optB88-vdW gives Y₆N₅F (C2/m, #12) an electronic DOS in a window of about ±0.4 eV centered on the Fermi energy of 0.210 states/eV per atom.
rVV10 predicts that ordered Hf₀.₂₅Zr₀.₅Ti₀.₂₅Te₂ (P2/m, #10) (at 4 GPa) has an electronic DOS in a window of about ±0.4 eV centered on the Fermi energy of 0.398 states/eV per atom.
r²SCAN predicts that Pd₄Cu₃Ga (Cmmm, #65) (Cmmm order with 33% unlike pairs) has an electronic DOS in a window of about ±0.4 eV centered on the Fermi energy of 0.242 states/eV per atom.
HSE predicts that Sm₂CrMoO₈ (I4̄m2, #119) (remark: doubtful: the run may have ended in a false, metastable or unconverged electronic or spin state) has an electronic DOS in a window of about ±0.4 eV centered on the Fermi energy of 0.321 states/eV per atom, a spin polarisation in the vicinity of the Fermi level of 99.69 % and a max. atomic spin moment ms of 5.408 μB.
r2SCAN+SOC predicts that ordered GeS₀.₂₅Se₁.₅Te₀.₂₅ (P3m1, #156) (on the lattice of Pt4SSe6Te) has an electronic DOS in a window of about ±0.4 eV centered on the Fermi energy of 0.371 states/eV per atom.
GGA-PBEsol predicts that MnPd₄CuGa₂ (P4/mmm, #123) has an electronic DOS in a window of about ±0.4 eV centered on the Fermi energy of 0.404 states/eV per atom and a max. atomic spin moment ms of 3.713 μB.
GGA-PBEsol predicts that ordered MgGeP₁.₅As₀.₅ (Amm2, #38) (P1 order with 50% unlike pairs) has an electronic DOS in a window of about ±0.4 eV centered on the Fermi energy of 0.206 states/eV per atom and an energy per atom referenced to the C2 atomic arrangement of 115.8 meV/atom.
rMS-RPBEl predicts that In₂Al₄N₃As₃ (P3m1, #156) (+4.5% shear strain between [0001] and [1-100]) has an electronic DOS in a window of about ±0.4 eV centered on the Fermi energy of 0.082 states/eV per atom.
GGA-PBEsol gives La₄Sn₃ (R3̄, #148) (on the lattice of La4Zn3) an electronic DOS in a window of about ±0.4 eV centered on the Fermi energy of 0.768 states/eV per atom, a Hill-averaged shear modulus GH of 30.90 GPa, a modulus of elasticity (Hill average) of 83.42 GPa, a stiffness matrix element C11 of 156.0 GPa, a stiffness matrix element C12 of 73.59 GPa and a stiffness matrix element C13 of 57.32 GPa.
HSE predicts that Mn₅Al₆ (Immm, #71) has an electronic DOS in a window of about ±0.4 eV centered on the Fermi energy of 0.283 states/eV per atom, a spin polarisation in the vicinity of the Fermi level of -35.97 % and a max. atomic spin moment ms of 3.942 μB.
HSE gives NbCo₂ (P6₃/mmc, #194) (+0.8% biaxial strain in the (0001) plane) an electronic DOS in a window of about ±0.4 eV centered on the Fermi energy of 0.512 states/eV per atom, a spin polarisation in the vicinity of the Fermi level of -8.59 % and a max. atomic spin moment ms of 2.050 μB.
LDA predicts that Co2FeSi (Fm-3m) has an electronic DOS in a window of about ±0.4 eV centered on the Fermi energy of 1.187 states/eV per atom, a spin polarisation in the vicinity of the Fermi level of -67.81 % and a max. atomic spin moment ms of 2.591 μB. In the lab, Co2FeSi (Fm-3m) shows an ordered moment of 2.6 μB (L2_1 full Heusler, for Fe, 300 K, XMCD at L2).
r²SCAN gives WCu₃ (Immm, #71) an electronic DOS in a window of about ±0.4 eV centered on the Fermi energy of 0.564 states/eV per atom, a Hill-averaged shear modulus GH of 45.40 GPa, a modulus of elasticity (Hill average) of 127.2 GPa, a VRH Poisson's ratio of 0.401, a vL (polycrystal) of 4.707 km s⁻¹ and an isotropic aggregate VS of 1.915 km s⁻¹.
HISS gives RhPdIn₂ (P4/mmm, #123) (started as P4/mmm (form 1)) an electronic DOS in a window of about ±0.4 eV centered on the Fermi energy of 0.310 states/eV per atom.
TASK gives Ta₈Co₃NiAl₁₂ (R3̄m, #166) (at 5 GPa) an electronic DOS in a window of about ±0.4 eV centered on the Fermi energy of 0.650 states/eV per atom.
rev-vdW-DF2 gives 4Hb-TaS2 (P63/mmc) (+1.5% biaxial strain in the (0001) plane, other dimensions held) an electronic DOS in a window of about ±0.4 eV centered on the Fermi energy of 0.546 states/eV per atom, an energy relative to the unstrained structure of 6.215 meV/atom and a mean in-plane stress (negative in compression) of 3.473 GPa.